Relaxed structures from a DFT study of Er on Cd's site in CdS (P63mc)

They can include metastable forms and reference structures, such as a clean host or a free molecule. Learned potentials proposed many of the starting structures, and made any amorphous part.

A periodic cell (Cd23ErS24, charge +1), relaxed in r2SCAN+rVV10:
48
Lattice="8.2872 0 -6.7361 -4.1436 7.1769 -6.7361 4.1436 7.1769 6.7361" pbc="T T T"
Cd 2.052 8.355 -10.098
S 4.14 4.777 -7.572
S 2.082 8.364 -7.579
S 6.209 8.388 -7.581
Cd 2.073 5.976 -6.737
Cd 6.164 6.021 -6.729
Cd 0.051 9.578 -6.729
Cd 4.14 9.566 -6.732
Cd 8.281 9.569 -6.735
Cd 6.193 13.091 -6.731
S 4.159 2.406 -4.207
S 8.296 2.394 -4.214
S -2.079 5.983 -4.206
S 2.085 6.001 -4.203
S 6.216 5.986 -4.206
S 0.01 9.574 -4.205
S 4.152 9.575 -4.205
S 8.278 9.571 -4.201
S 6.224 13.159 -4.207
Cd 0.013 4.817 -3.423
Cd 4.145 4.797 -3.374
Cd 8.287 4.823 -3.363
Cd -2.029 8.359 -3.365
Cd 2.087 8.39 -3.367
Cd 6.211 8.377 -3.369
Cd 0.014 11.961 -3.371
Cd 4.158 11.957 -3.372
Cd 8.288 11.957 -3.369
S 10.3 8.337 -0.853
S 2.113 1.164 -0.847
S -0.008 4.837 -0.848
S 4.131 4.775 -0.841
S 8.264 4.771 -0.844
S 2.068 8.39 -0.83
S 6.189 8.355 -0.831
S 4.157 11.949 -0.834
S -0.008 11.959 -0.838
Er -0.012 2.387 -0.056
Cd 2.108 6.02 0.001
Cd 6.199 5.968 0.001
Cd 4.14 9.568 0.016
Cd 8.22 9.574 0
Cd 2.082 13.092 0.001
S 2.082 5.97 2.529
S 6.226 5.968 2.534
S 4.154 9.574 2.571
Cd 2.057 8.366 3.308
Cd 6.248 8.357 3.312

A periodic cell (Cd23ErS24, charge -1), relaxed in r2SCAN+rVV10:
48
Lattice="8.2872 0 -6.7361 -4.1436 7.1769 -6.7361 4.1436 7.1769 6.7361" pbc="T T T"
Cd 4.186 4.823 -10.191
Cd 2.073 8.324 -10.153
S 4.123 4.837 -7.621
S 2.064 8.346 -7.609
S 6.208 8.444 -7.599
Cd 4.11 9.647 -6.837
Cd 4.112 2.485 -6.705
Cd -1.999 5.964 -6.651
Cd 2.04 5.961 -6.686
Cd 6.042 6.132 -6.627
S 8.337 5.1 -6.506
S 8.305 2.26 -4.308
S 4.093 9.521 -4.287
S 6.228 13.124 -4.308
S 4.155 2.413 -4.179
S 1.764 5.814 -4.189
S -1.936 5.878 -4.153
S -0.036 9.571 -4.245
S 8.332 9.571 -4.238
S 5.963 5.987 -4.077
Cd 8.261 4.814 -3.767
Cd 2.01 8.222 -3.548
Cd 6.227 8.401 -3.474
Cd 4.167 11.918 -3.477
Cd -2.062 8.271 -3.401
Cd 0.109 11.94 -3.357
Cd 3.869 4.81 -3.324
Cd -0.152 4.295 -2.877
S 8.289 4.78 -1.081
S 2.064 8.375 -1.006
S 4.153 12.004 -0.965
S 2.108 1.16 -0.911
S 6.317 8.387 -0.948
S 4.096 4.82 -0.787
S 0.084 11.962 -0.814
S 10.327 8.382 -0.748
Er 0.031 2.588 -0.257
Cd 4.175 9.573 -0.314
Cd 6.274 5.979 -0.151
Cd 10.344 5.893 -0.129
Cd 4.17 2.414 -0.042
Cd 0.057 9.553 -0.034
Cd 2.31 6.239 0.293
S 4.208 9.365 2.159
S 6.276 5.931 2.404
S 2.209 6.103 2.815
Cd 6.203 8.33 3.239
Cd 2.199 8.586 3.431

A periodic cell (Cd47ErS48, charge +1), relaxed in r2SCAN+rVV10:
96
Lattice="0 0 13.4722 12.4308 7.1769 0 0 14.3539 0" pbc="T T T"
Cd 2.11 6.03 0.002
Cd 8.217 9.576 0.001
Cd 2.087 13.09 0.003
Cd 10.308 13.204 0.004
Cd 4.204 16.754 0.003
Cd 10.331 20.267 0.003
S 0.004 2.393 2.504
S 4.142 2.395 2.528
S 2.071 5.975 2.527
S 6.222 5.984 2.524
S 10.367 5.986 2.526
S 0.002 9.566 2.525
S 4.147 9.569 2.525
S 8.3 9.569 2.525
S 10.361 13.15 2.528
S 2.068 13.165 2.527
S 6.214 13.159 2.525
S 8.291 16.747 2.526
Cd 0.001 4.822 3.389
Cd 4.154 4.793 3.366
Cd 8.285 4.782 3.366
Cd 2.075 8.38 3.364
Cd 6.215 8.372 3.365
Cd 10.334 8.355 3.39
Cd 0.003 11.953 3.367
Cd 4.148 11.959 3.365
Cd 8.279 11.963 3.368
Cd 2.109 15.534 3.388
Cd 6.226 15.547 3.366
Cd 10.36 15.556 3.367
S 2.065 1.203 5.91
S 0.002 4.775 5.911
S 4.142 4.784 5.896
S 8.287 4.786 5.897
S 2.07 8.375 5.895
S 6.218 8.372 5.896
S 10.373 8.381 5.911
S 0.002 11.966 5.897
S 4.147 11.964 5.896
S 8.292 11.96 5.898
S 6.218 15.547 5.897
S 10.363 15.551 5.897
Cd 2.078 5.988 6.72
Cd 6.215 5.981 6.722
Cd 0.001 9.572 6.723
Cd 4.145 9.57 6.719
Cd 8.283 9.571 6.72
Cd 2.076 13.152 6.72
Cd 6.219 13.156 6.724
Cd 10.356 13.163 6.722
Cd 4.154 16.748 6.721
Cd 8.289 16.747 6.722
Cd 10.359 20.329 6.72
Cd 0.004 2.394 6.759
S 0.006 2.394 9.319
S 4.156 2.399 9.264
S 2.086 5.987 9.264
S 6.223 5.983 9.258
S 0.001 9.566 9.259
S 4.148 9.571 9.254
S 8.282 9.576 9.263
S 2.073 13.148 9.264
S 6.216 13.16 9.261
S 10.354 13.161 9.265
S 8.291 16.747 9.257
S 10.363 20.327 9.263
Cd 0.006 4.826 10.037
Cd 10.332 8.358 10.033
Cd 2.11 15.53 10.037
Cd 4.158 4.79 10.084
Cd 2.077 8.386 10.079
Cd 6.21 8.371 10.078
Cd 0.001 11.952 10.082
Cd 4.153 11.956 10.079
Cd 8.282 11.967 10.084
Cd 6.228 15.547 10.081
Cd 10.36 15.558 10.081
Cd 8.285 19.134 10.08
S 4.123 4.772 12.625
S 8.265 4.778 12.62
S 10.314 8.345 12.618
S 2.06 8.387 12.618
S 6.198 8.358 12.618
S 8.295 11.949 12.625
S 4.154 11.955 12.619
S 12.425 12.009 12.621
S 2.11 15.521 12.62
S 6.222 15.533 12.62
S 10.358 15.561 12.62
S 12.425 19.151 12.624
Er 12.428 9.567 13.402
Cd 6.202 5.973 13.466
Cd 4.138 9.567 13.466
Cd 6.217 13.15 13.467
Cd 8.281 16.742 13.467
Cd 12.424 16.75 13.467

A periodic cell (Cd23ErS24, charge +1), relaxed in HSE06:
48
Lattice="8.2872 0 -6.7361 -4.1436 7.1769 -6.7361 4.1436 7.1769 6.7361" pbc="T T T"
Cd 2.048 8.352 -10.094
S 4.144 4.777 -7.573
S 2.085 8.361 -7.578
S 6.21 8.39 -7.58
Cd 2.075 5.976 -6.737
Cd 6.16 6.028 -6.728
Cd 0.061 9.579 -6.727
Cd 4.14 9.565 -6.732
Cd 8.28 9.571 -6.735
Cd 6.188 13.084 -6.729
S 4.162 2.407 -4.209
S 8.295 2.394 -4.199
S -2.082 5.986 -4.207
S 2.086 6.002 -4.203
S 6.217 5.986 -4.206
S 0.009 9.574 -4.205
S 4.152 9.574 -4.206
S 8.276 9.572 -4.202
S 6.223 13.159 -4.207
Cd 0.012 4.821 -3.433
Cd 4.146 4.798 -3.373
Cd 8.286 4.828 -3.36
Cd -2.025 8.359 -3.36
Cd 2.088 8.39 -3.366
Cd 6.21 8.377 -3.367
Cd 0.015 11.96 -3.37
Cd 4.158 11.955 -3.369
Cd 8.286 11.957 -3.37
S 2.13 1.155 -0.855
S -0.009 4.855 -0.856
S 10.285 8.328 -0.86
S 4.131 4.774 -0.84
S 8.261 4.769 -0.843
S 2.068 8.393 -0.828
S 6.186 8.354 -0.83
S 4.16 11.947 -0.831
S -0.008 11.962 -0.837
Er -0.009 2.388 -0.062
Cd 2.113 6.026 0
Cd 6.2 5.967 0
Cd 4.14 9.567 0.021
Cd 8.212 9.577 -0.001
Cd 2.085 13.085 0.001
S 2.082 5.967 2.528
S 6.228 5.968 2.534
S 4.151 9.573 2.58
Cd 2.05 8.362 3.3
Cd 6.25 8.356 3.303

A periodic cell (Cd23ErS24, net moment 1 μB), relaxed in HSE06 with forces of up to 0.11 eV/Å left:
48
Lattice="8.2872 0 -6.7361 -4.1436 7.1769 -6.7361 4.1436 7.1769 6.7361" pbc="T T T"
Cd 4.147 4.78 -10.098
Cd 2.054 8.354 -10.097
S 4.135 4.773 -7.567
S 2.084 8.358 -7.579
S 6.205 8.389 -7.583
Cd 2.067 5.975 -6.73
Cd 6.148 6.029 -6.723
Cd 0.061 9.575 -6.721
Cd 4.136 9.564 -6.728
Cd 8.275 9.564 -6.727
Cd 6.181 13.078 -6.723
S 4.164 2.411 -4.2
S 8.298 2.394 -4.218
S -2.079 5.987 -4.2
S 2.09 6.008 -4.199
S 6.219 5.988 -4.203
S 0.017 9.578 -4.2
S 4.158 9.575 -4.203
S 8.282 9.571 -4.195
S 6.229 13.158 -4.203
Cd 0.018 4.825 -3.424
Cd 4.149 4.803 -3.366
Cd 8.29 4.825 -3.364
Cd -2.022 8.364 -3.364
Cd 2.094 8.396 -3.356
Cd 6.213 8.378 -3.359
Cd 0.023 11.964 -3.362
Cd 4.165 11.955 -3.359
S 2.131 1.145 -0.846
S 4.123 4.769 -0.834
S 8.255 4.765 -0.848
S -0.016 4.858 -0.848
S 6.18 8.347 -0.825
S 10.283 8.328 -0.842
S 2.065 8.387 -0.821
S 4.157 11.939 -0.824
S -0.014 11.955 -0.83
Er -0.004 2.388 -0.079
Cd 2.109 6.022 0.015
Cd 6.193 5.959 0.007
Cd 4.136 9.561 0.036
Cd 8.201 9.575 0.012
Cd 2.08 13.074 0.01
S 2.088 5.973 2.542
S 6.237 5.968 2.539
S 4.158 9.575 2.593
Cd 2.058 8.368 3.319
Cd 6.256 8.355 3.314

A periodic cell (Cd23ErS24, charge -1), relaxed in HSE06 with forces of up to 0.14 eV/Å left:
48
Lattice="8.2872 0 -6.7361 -4.1436 7.1769 -6.7361 4.1436 7.1769 6.7361" pbc="T T T"
Cd 2.071 8.322 -10.152
S 4.12 4.829 -7.612
S 2.062 8.345 -7.602
S 6.21 8.432 -7.592
Cd 4.113 9.637 -6.839
Cd 4.099 2.475 -6.707
Cd -2.006 5.94 -6.664
Cd 2.033 5.95 -6.694
Cd 6.041 6.12 -6.626
S 8.329 5.111 -6.493
S 8.301 2.286 -4.275
S 4.102 9.53 -4.296
S 6.23 13.119 -4.308
S 4.155 2.409 -4.183
S 1.812 5.843 -4.19
S -1.964 5.9 -4.162
S -0.02 9.571 -4.242
S 8.323 9.569 -4.241
S 5.977 5.996 -4.086
Cd 8.269 4.836 -3.747
Cd 2.025 8.24 -3.529
Cd 6.229 8.401 -3.473
Cd 4.166 11.926 -3.486
Cd -2.057 8.289 -3.395
Cd 0.111 11.946 -3.364
Cd 8.325 11.989 -3.446
Cd 3.901 4.804 -3.319
Cd -0.144 4.317 -2.912
S 8.283 4.779 -1.057
S 2.067 8.379 -0.989
S 6.308 8.383 -0.953
S 4.151 11.985 -0.971
S 2.125 1.142 -0.92
S 4.103 4.817 -0.784
S 10.299 8.367 -0.765
S 0.068 11.953 -0.826
Er 0.017 2.591 -0.263
Cd 4.175 9.563 -0.296
Cd 10.34 5.893 -0.128
Cd 6.268 5.983 -0.15
Cd 4.17 2.41 -0.037
Cd 0.053 9.55 -0.035
Cd 2.301 6.232 0.281
S 4.203 9.358 2.165
S 6.275 5.939 2.401
S 2.218 6.105 2.795
Cd 6.199 8.335 3.23
Cd 2.193 8.576 3.423

A periodic cell (Cd23ErS24, charge +1), relaxed in DD-RSH-CAM with forces of up to 0.12 eV/Å left:
48
Lattice="8.2872 0 -6.7361 -4.1436 7.1769 -6.7361 4.1436 7.1769 6.7361" pbc="T T T"
Cd 2.048 8.352 -10.093
S 4.145 4.776 -7.572
S 2.086 8.36 -7.577
S 6.21 8.392 -7.579
Cd 2.076 5.975 -6.737
Cd 6.16 6.03 -6.728
Cd 0.062 9.579 -6.727
Cd 4.14 9.565 -6.731
Cd 8.279 9.572 -6.736
Cd 6.187 13.083 -6.729
S 4.163 2.408 -4.209
S 8.295 2.394 -4.197
S -2.083 5.987 -4.208
S 2.087 6.003 -4.203
S 6.218 5.985 -4.206
S 0.009 9.573 -4.205
S 4.152 9.574 -4.205
S 8.275 9.573 -4.202
S 6.223 13.16 -4.207
Cd 0.012 4.822 -3.434
Cd 4.147 4.798 -3.373
Cd 8.286 4.827 -3.359
Cd -2.026 8.359 -3.359
Cd 2.088 8.391 -3.366
Cd 6.209 8.376 -3.367
Cd 0.015 11.96 -3.37
Cd 4.158 11.955 -3.369
Cd 8.285 11.957 -3.37
S 2.132 1.154 -0.857
S -0.009 4.858 -0.858
S 10.283 8.326 -0.861
S 4.13 4.773 -0.84
S 8.26 4.769 -0.843
S 2.068 8.395 -0.828
S 6.185 8.353 -0.83
S 4.162 11.946 -0.83
S -0.008 11.964 -0.836
Er -0.009 2.388 -0.064
Cd 2.113 6.027 0
Cd 6.199 5.966 0
Cd 4.14 9.567 0.023
Cd 8.211 9.577 -0.001
Cd 2.087 13.084 0
S 2.082 5.965 2.527
S 6.228 5.967 2.534
S 4.151 9.573 2.584
Cd 2.049 8.361 3.298
Cd 6.252 8.355 3.302

A periodic cell (Cd23ErS24, net moment 1 μB), relaxed in DD-RSH-CAM with forces of up to 0.14 eV/Å left:
48
Lattice="8.2872 0 -6.7361 -4.1436 7.1769 -6.7361 4.1436 7.1769 6.7361" pbc="T T T"
Cd 4.146 4.78 -10.098
Cd 2.054 8.354 -10.096
S 4.136 4.772 -7.566
S 2.085 8.357 -7.579
S 6.205 8.391 -7.583
Cd 2.068 5.974 -6.731
Cd 6.147 6.03 -6.724
Cd 0.062 9.574 -6.721
Cd 4.136 9.564 -6.727
Cd 8.275 9.565 -6.728
Cd 6.18 13.077 -6.723
S 4.166 2.411 -4.2
S 8.298 2.394 -4.216
S -2.08 5.987 -4.2
S 2.091 6.009 -4.199
S 6.22 5.988 -4.203
S 0.017 9.578 -4.2
S 4.158 9.576 -4.203
S 8.282 9.571 -4.194
S 6.229 13.158 -4.202
Cd 0.017 4.827 -3.425
Cd 4.149 4.803 -3.366
Cd 8.289 4.825 -3.363
Cd -2.022 8.365 -3.363
Cd 2.094 8.397 -3.357
Cd 6.213 8.378 -3.359
Cd 0.023 11.964 -3.362
Cd 4.166 11.955 -3.36
S 2.135 1.143 -0.848
S 4.122 4.769 -0.834
S 8.254 4.764 -0.847
S -0.016 4.861 -0.85
S 6.179 8.346 -0.825
S 10.28 8.327 -0.843
S 2.065 8.389 -0.821
S 4.158 11.938 -0.824
S -0.014 11.956 -0.83
Er -0.004 2.388 -0.081
Cd 2.109 6.024 0.015
Cd 6.192 5.959 0.006
Cd 4.136 9.561 0.039
Cd 8.2 9.574 0.011
Cd 2.081 13.073 0.01
S 2.088 5.971 2.542
S 6.237 5.967 2.539
S 4.159 9.575 2.597
Cd 2.056 8.367 3.317
Cd 6.258 8.354 3.313

A periodic cell (Cd23ErS24, charge -1), relaxed in DD-RSH-CAM:
48
Lattice="8.2872 0 -6.7361 -4.1436 7.1769 -6.7361 4.1436 7.1769 6.7361" pbc="T T T"
Cd 4.19 4.812 -10.18
Cd 2.076 8.324 -10.153
S 4.116 4.824 -7.613
S 2.061 8.337 -7.603
S 6.208 8.424 -7.595
Cd 4.112 9.631 -6.845
Cd 4.1 2.47 -6.705
Cd -2.009 5.94 -6.665
Cd 2.028 5.946 -6.692
Cd 6.042 6.109 -6.625
S 8.333 5.105 -6.496
S 8.302 2.289 -4.284
S 4.102 9.535 -4.298
S 6.238 13.123 -4.308
S 4.156 2.407 -4.18
S 1.807 5.839 -4.188
S -1.954 5.902 -4.163
S -0.022 9.571 -4.24
S 8.329 9.572 -4.241
S 5.978 5.995 -4.081
Cd 8.27 4.837 -3.747
Cd 2.026 8.241 -3.534
Cd 6.23 8.405 -3.476
Cd 4.171 11.934 -3.489
Cd -2.057 8.292 -3.399
Cd 0.115 11.948 -3.365
Cd 3.901 4.799 -3.314
Cd -0.137 4.331 -2.921
S 8.282 4.777 -1.063
S 2.063 8.376 -0.995
S 6.305 8.382 -0.954
S 4.148 11.987 -0.97
S 2.11 1.145 -0.91
S 4.098 4.806 -0.782
S 10.309 8.37 -0.753
S 0.068 11.951 -0.826
Er 0.02 2.591 -0.259
Cd 4.172 9.563 -0.298
Cd 6.264 5.979 -0.153
Cd 10.339 5.894 -0.13
Cd 4.165 2.397 -0.037
Cd 0.048 9.547 -0.038
Cd 2.299 6.23 0.28
S 4.203 9.377 2.167
S 6.277 5.949 2.401
S 2.217 6.108 2.801
Cd 6.195 8.345 3.239
Cd 2.196 8.579 3.432
